First-principles data

Within DFT-LDA, Ga<sub>2</sub>NSb [#26] is found to have an atomic volume of 18.3 A^3/atom.

Within LAK, beta-GaN (biaxial ε<sub>∥</sub> = +3%, (110) plane) is found to have an atomic volume of 12.3 A^3/atom. When unstrained GaN (P63mc) is measured, the volume is 11.52 Å³/atom (diffraction).